* antiperovskite Ce$_{3}$AlN: r²SCAN bulk modulus 62 GPa
* Y$_{3}$InO$_{6}$ (space group Pnnm, No. 58): r²SCAN bulk modulus 168 GPa
* CuScSe$_{2}$ (space group C2/m, No. 12): r²SCAN bulk modulus 62 GPa
* Ti$_{3}$NiZn$_{2}$ (space group P4mm, No. 99): r²SCAN bulk modulus 134 GPa
* YB$_{4}$ (space group P4/mbm, No. 127): r²SCAN bulk modulus 184 GPa; vs observed: bulk modulus = 185 GPa (powder, high-pressure X-ray diffraction)
* Ti$_{3}$GeN (space group Cmcm, No. 63): r²SCAN bulk modulus 180 GPa
* In4GeS4 (space group Pa-3): r2SCAN+rVV10 bulk modulus 36 GPa
* K$_{3}$FeO$_{3}$ (space group C2/m, No. 12): r²SCAN bulk modulus 44 GPa
* LaMg11Rh (space group C2/m): r²SCAN bulk modulus 46 GPa
* Ruddlesden–Popper Sr$_{3}$Ti$_{2}$O$_{7}$: r2SCAN+rVV10 bulk modulus 159 GPa
* PtSnSe (space group P2$_{1}$3, No. 198): r²SCAN bulk modulus 116 GPa
* Zn$_{3}$Mo$_{2}$O$_{9}$ (space group P2$_{1}$/m, No. 11): r2SCAN+U bulk modulus 52 GPa
* Ba$_{4}$Se$_{3}$Br (space group I4/mmm, No. 139): r2SCAN+rVV10 bulk modulus 40 GPa
* CaCuGe (space group P-6m2): r²SCAN bulk modulus 56 GPa
* TaVB$_{3}$ (space group Cmcm, No. 63): r²SCAN bulk modulus 304 GPa
* CuBS2 (space group I-42d): r²SCAN bulk modulus 123 GPa
* MAX-phase Nb$_{2}$GaC: r²SCAN bulk modulus 188 GPa
* SrFe2As2 (space group I4/mmm): r²SCAN bulk modulus 61 GPa; vs observed: bulk modulus = 63.63 GPa (powder, 295 K, synchrotron X-ray diffraction in helium)
* Na$_{2}$Zr(OH)$_{6}$ (space group P$\bar{3}$, No. 147): r2SCAN+rVV10 bulk modulus 36 GPa
* GaAlO2 (space group R-3m): r²SCAN bulk modulus 177 GPa
* InSnBi (space group I4$_{1}$md, No. 109): GGA-PBEsol bulk modulus 36 GPa
* Cu$_{2}$Mg(PO$_{4}$)$_{2}$ (space group P2$_{1}$/c, No. 14): r2SCAN+U bulk modulus 81 GPa
* Y2Sc2O (space group P4/mmm): r²SCAN bulk modulus 69 GPa
* Pr$_{2}$Cu$_{2}$Sn$_{3}$ (space group Cmcm, No. 63): r²SCAN bulk modulus 76 GPa
* Ta4GaSi (space group P4/mcc): r²SCAN bulk modulus 214 GPa
* Ca$_{3}$(PO$_{4}$)$_{2}$ (space group R$\bar{3}$m, No. 166): r²SCAN bulk modulus 113 GPa; vs observed: bulk modulus = 100.2 GPa (powder, 300 K, synchrotron XRD in diamond-anvil cell to 40 GPa)
* BaSi$_{6}$ON$_{8}$ (space group Imm2, No. 44): r²SCAN bulk modulus 180 GPa
* Mn$_{2}$CoB$_{2}$ (space group Cmmm, No. 65): r²SCAN bulk modulus 219 GPa
* La$_{3}$YSe$_{6}$ (space group R$\bar{3}$, No. 148): r2SCAN+rVV10 bulk modulus 54 GPa
* chalcopyrite AgGaS$_{2}$: r²SCAN bulk modulus 68 GPa; vs observed: bulk modulus = 67 GPa (chalcopyrite)
* Sr$_{3}$Cr$_{2}$S$_{6}$ (space group R$\bar{3}$c, No. 167): r²SCAN bulk modulus 63 GPa
* Tm3InO (space group Pm-3m): r2SCAN+rVV10 bulk modulus 98 GPa